Crystal  Symmetry  System  expt.  Method  Result
rhombohedral Ba4Bi3TeO12  R-3  -  -  r2SCAN+rVV10, for the best-conducting or the mean polarisation  photon energy for an interband contribution of 1 to the imaginary permittivity (light polarized along the best-conducting direction or polarization-averaged) 0.93 eV; lowest plasmon energy (best-conducting or mean polarization) 0.64 eV
cubic KBaHfTaO6  F-43m  -  -  DFT (r2SCAN)  formation energy from the elements -3.3 eV/atom
monoclinic IrSiS  P21/c  -  -  r2SCAN+rVV10  formation energy from the elements -0.7 eV/atom
La4Ti3O12  R-3  -  band gap = 3.95 eV (powder, diffuse reflectance onset)  hybrid DFT (HSE06)  calculated bandgap 4.6 eV
3C-SiC  F-43m  temperature: 300  thermal conductivity = 4.9 W/(cm K) (β)  Boltzmann equation in PET-MAD, on a structure that the potential relaxed and DFT didn't  MLIP-BTE ⟨κ_lat⟩ at 300 K 471.87 W m-1 K-1; κph at 300 K along the most thermally conductive direction, from the BTE using a machine learning potential (MLP) 471.87 W m-1 K-1; LTC in the most thermally resistive direction at 300 K from the phonon Boltzmann equation with MLIP force constants 471.87 W m-1 K-1; ratio of κL along the most conductive direction to that along the least conductive at 300 K (Boltzmann transport, ML interatomic potential) 1.00; MLIP-BTE average κ_lat at 300 K with no isotope scattering 537.96 W m-1 K-1; mean ratio of phonon linewidth to phonon frequency at 300 K from the Boltzmann equation with MLIP force constants 0.16 %
RhIrSb2Se2  P21  -  -  DFT (r2SCAN)  volume per atom 20 Å³ per atom
ZnSc8Ti9N18  R3m  (0001) surface  -  DFT (r2SCAN)  specific surface energy 1.4 J/m2
orthorhombic Ni4TaNb4Sb3O24  Cmm2  -  -  r2SCAN+U  volume per atom 11 Å³ per atom
orthorhombic SrRhAl3Si3  Pmm2  -  -  DFT (r2SCAN)  magnetization M 0.0 μB/atom
hexagonal HoHCl2  P63/mmc  -  -  AMSET (on r2SCAN's bands)  electron mobility (μe) in the PD 5.5 cm2/V·s; hole drift mobility in the photodiode 7.3 cm2/V·s
La2HAsO2  Cmcm  -  -  r2SCAN+D4  magnetization M 0.0 μB/atom
trigonal Ba10PtV6O24  P-3  -  -  r2SCAN+U  magnetization M 0.0 μB/atom
orthorhombic Cu2SiO3  Cmc21  -  -  DFT (r2SCAN)  ρ 4.72 g cm⁻³; energy above the lowest-energy combination of other phases 149 meV atom⁻¹; cohesive energy 5.11 eV/atom
Cu4TiS4  I-42m  (001) surface  -  DFT (r2SCAN)  specific surface energy 0.3 J/m2
hexagonal Ca2BeSi3  P6/mmm  -  -  DFT (r2SCAN)  formation energy from the elements -0.5 eV/atom
monoclinic NaSrCaGeN3  C2/m  -  -  a learned potential, on slabs that it relaxed and DFT didn't  average surface energy of the equilibrium crystal shape from slabs relaxed with a machine-learned potential rather than DFT 1.02 J/m2; fractional contribution of the dominant facet family to the Wulff surface area, using MLFF-relaxed rather than DFT-relaxed slabs 25 %; Wulff shape flatness (MLIP-relaxed slabs, no DFT relaxation) 1.07; elongation of the equilibrium crystal shape from slabs relaxed with a machine-learned potential rather than DFT 1.14; Wulff shape sphericity (MLIP-relaxed slabs, no DFT relaxation) 0.94
orthorhombic Ba2LaGaTe3Se2  Ima2  -  -  Meep, on r2SCAN with the gap of HSE06  wire grid polarizer contrast ratio at 248 nm 42.5 dB; 248 nm transmittance as a wire-grid polarizer 41 %
ZnBi2  P41212  -  -  DFT (r2SCAN)  formation energy from the elements 0.1 eV/atom
orthorhombic CdGa3SiP5  C2221  -  -  DFT (r2SCAN)  modulus of rigidity 51 GPa; Young's modulus (Y) 128 GPa
SrPb4Se5  R-3m  -  -  r2SCAN's bands fitted to HSE06's (with spin-orbit coupling)  band gap used in the calculation (HSE06 with spin-orbit coupling) 0.59 eV
tetragonal LiCaN4  P4/mmm  -  -  DFT (r2SCAN)  current spin polarization P (majority minus minority) 0.00 %; ωp,min over all directions 1.58 eV; maximum plasma frequency over all directions 4.61 eV; resistivity × mean free path (ρλ) 14.3 10⁻¹⁶ Ω m²; ρλ figure of merit along the optimum axis 10.2 10⁻¹⁶ Ω m²; (ρλ)_max (worst axis) 76.2 10⁻¹⁶ Ω m²
chalcopyrite Ga0.5Al0.5N  -  temperature: 300  -  DFT (r2SCAN)  κL along the highest-κ direction at 300 K (r2SCAN, BTE) 106.50 W m-1 K-1; isotopically pure average lattice thermal conductivity at 300 K (r2SCAN, BTE) 106.11 W m-1 K-1; relative weight of four-phonon processes in the scattering of heat-conducting phonons at 300 K (r2SCAN Boltzmann transport) 1.8 %; phonon mean free path at which the normalized cumulative κL reaches 0.5 (BTE with r2SCAN, T = 300 K) 416.2 nm; lattice thermal conductivity along the a axis at 300 K from the Boltzmann transport equation with r2SCAN 98.31 W m-1 K-1; lattice thermal conductivity along the b axis at 300 K (BTE, r2SCAN) 98.31 W m-1 K-1
orthorhombic As2S3  Pna21  -  As2S3 (amorphous): shear modulus = 6.24 GPa (glass, listed for glass transition range), Young's modulus = 15.9 GPa (298 K)  r2SCAN+rVV10  modulus of rigidity 7 GPa; Young's modulus (Y) 18 GPa
tetragonal TaMoN  P4/nmm  -  -  DFT (r2SCAN)  modulus of rigidity 184 GPa; Young's modulus (Y) 465 GPa
rhombohedral NaAgIn2Se4  R-3m  temperature: 600, bands: hse06, carriers: holes, doping: 19  -  perturbation theory (r2SCAN)  AMSET input high-frequency relative permittivity 8.7
(010)-oriented orthorhombic ordered Hg0.5Cd0.5Te surface  Cmmm  -  -  r2SCAN+rVV10  specific surface energy 0.3 J/m2
(0001)-oriented hexagonal In3W2Se7 surface  P-6  -  -  r2SCAN+rVV10  specific surface energy 0.1 J/m2
(0001)-oriented rhombohedral Na4Cl surface  R-3m  -  -  DFT (r2SCAN)  electron work function 2.8 eV
Mg3Sb2  Cmmm  temperature: 300  Mg3Sb2 (P-3m1): thermal conductivity = 1.55 W/(m K) (single crystal, in the basal plane, steady state below 300 K), thermal conductivity = 1.4 W/(m K) (300 K, lattice part, p-type, approximate)  Boltzmann equation in PET-MAD, on a structure that the potential relaxed and DFT didn't  MLIP-BTE fraction of phonon thermal conductivity arising from intermode tunneling at 300 K 2.83 %; 4-phonon scattering normalised by total scattering for heat-transporting modes at 300 K (phonon Boltzmann equation, MLFF) 7.6 %; κ-weighted median phonon MFP (MLIP, BTE, 300 K) 64.3 nm; a-axis lattice thermal conductivity at 300 K (BTE, machine-learned potential) 3.02 W m-1 K-1; lattice thermal conductivity along the b axis at 300 K from the Boltzmann transport equation with a machine-learning potential 3.09 W m-1 K-1; c-axis κ_lat at 300 K from Boltzmann transport with a machine-learned force field 5.54 W m-1 K-1
orthorhombic LiCaBr3Cl2  Pnma  gap: HSE06, wavelength: 589, thickness: 500  -  r2SCAN with independent particles and HSE06's gap, at long wavelengths  n(0) (IPA) 2.11; long-wavelength birefringence in the independent-particle approximation 1.091
cubic Ca6CBi2  Fm-3m  temperature: 900, bands: hse06, carriers: holes, doping: 19  -  perturbation theory (r2SCAN)  AMSET input high-frequency relative permittivity 13.4
monoclinic ZnIn2SeS3  P2/m  -  -  r2SCAN+rVV10  formation energy from the elements -0.8 eV/atom